Calculated properties

With r2SCAN, we obtain for Cd4Mg2SeTe5 (Cm) a mean electron mass of 0.13 electron masses.
With LDA, we obtain for Sc2SnO (P63/mmc) a density of states within about 0.2 eV of the Fermi level of 0.456 states/eV per atom.
Calculations on PbHgZnSe3 (P3m1) with PBEsol yield an energy of formation of -0.32 eV per atom.
Calculations on Fe7Cr6 (R-3m) (+2% (0001) biaxial strain) with r2SCAN yield a volume of 13.3 Å³ per atom.
Calculations on LiHf2Cl6 (P-31m) (at 0.5 gigapascals) with r2SCAN yield a lattice constant a of 5.979 Å, a lattice constant c of 6.192 Å, a density of 4.994 g/cm³, a mean distance to the nearest neighbour of 2.505 Å, a shortest distance from Li to its first shell of neighbours of 2.497 Å and a longest distance from Li to its first shell of neighbours of 2.497 Å.
Calculations on LiBi4Nb3O14 (C2/c) with PBEsol yield a calculated smallest direct gap of 2.781 eV. In experiments on it, the band gap is 3.0 eV (UV-visible spectra).
With r2SCAN, we obtain for FeCuSi (P63/mmc) (remark: not the ground state; doubtful) an elastic constant C11 of 146.2 GPa, an elastic constant C12 of 239.2 GPa, an elastic constant C13 of 41.59 GPa, an elastic constant C33 of 316.1 GPa and an elastic constant C44 of 5.33 GPa.
With TM, we obtain for Rb3MnO4 (I-42m) (on the lattice of K3MnO4) a net moment of 0.25 μB per atom.
Calculations on ordered W0.5Mo0.5S0.5SeTe0.5 (P3m1) (+2% (0001) biaxial strain) with rev-vdW-DF2 yield an energy relative to the unstrained cell of 10.44 meV/atom and a mean in-plane stress, positive in tension of 3.864 GPa.
Calculations on CoNiPd4 (Amm2) (on the lattice of IrNiPd4) with vdW-DF2 yield a calculated band gap of 0.00 eV.
With SevenNet-0+D3(BJ) (machine-learned potential), we obtain for Ba2CaSe3 (P-3m1) (on the lattice of Ba2CaS3) a bulk modulus of 71 GPa.
Calculations on Cs2KVBr6 (Fm-3m) (collinear AFM, moments changing sign from one (001) plane to the next) with mTASK yield a net moment of 0.00 μB per atom.
With HSE06, we obtain for Ga2Al4Sb3As3 (P3m1) a calculated band gap of 0.97 eV.
With MACE-MPA-0 (machine-learned potential), we obtain for YbPt5 (P6/mmm) ([0001] axis strained uniaxially by +1.6%) a volume of 18.5 Å³ per atom.
Calculations on NbS (P-6m2) (+0.75% (0001) biaxial strain) with HSE06 yield a density of states within about 0.2 eV of the Fermi level of 0.521 states/eV per atom, a mean Fermi velocity of 6.685 10⁵ m/s, an energy relative to the unstrained cell of 1.944 meV/atom and a mean in-plane stress, positive in tension of 2.599 GPa.
Calculations on Cd3Be5S4Se4 (P3m1) (at 8 gigapascals) with r2SCAN+D4 yield a hole mass (harmonic mean over directions) of 0.429 m_e.
With PBEsol, we obtain for Rh8Ge (I4/mmm) (+1.5% biaxial strain in the (110) plane) a density of states within about 0.2 eV of the Fermi level of 1.453 states/eV per atom, an energy relative to the unstrained cell of 4.633 meV/atom and a mean in-plane stress, positive in tension of 3.736 GPa.
With r2SCAN+D3(BJ), we obtain for Zr2NbReS8 (Imm2) ([001] axis strained uniaxially by -0.75%) a density of states within about 0.4 eV of the Fermi level of 0.298 states/eV per atom, an energy relative to the unstrained cell of 0.485 meV/atom and a uniaxial stress, positive in tension of -1.036 GPa.
Calculations on Ag2ZnSiS4 (Pc) (+1% uniaxial strain along [001]) with r2SCAN yield a mean electron mass of 0.22 electron masses.
With LDA, we obtain for ordered Sc0.25Al0.75N (R3m) (-1.5% (11-20) biaxial strain) a hole mass (harmonic mean over directions) of 1.082 m_e.
Calculations on ZnSe (R3m) with DSH yield a calculated band gap of 2.89 eV. When ZnSe (F-43m) is measured, the band gap is 2.7 eV (p-type).
Calculations on Ca2Ti2As2OCl2 (I4/mmm) (-0.75% (001) biaxial strain) with r2SCAN yield a density of states within about 0.2 eV of the Fermi level of 0.247 states/eV per atom, a spin polarisation near the Fermi level of 44.77 % and a largest spin moment on one atom of 0.557 μB.
Calculations on Sr2RhFeSn2 (P-4m2) with PBEsol+SOC (remark: not the ground state) yield a net moment of 0.36 μB per atom.
With HSE06+D3(BJ), we obtain for C8H18N2O4 (C2/m) (at 1.5 GPa) a volume of 7.5 Å³ per atom. When C8H18N2O4 (C2/m) at ambient pressure is measured, the volume is 8.38 Å³/atom (298 K, diffraction).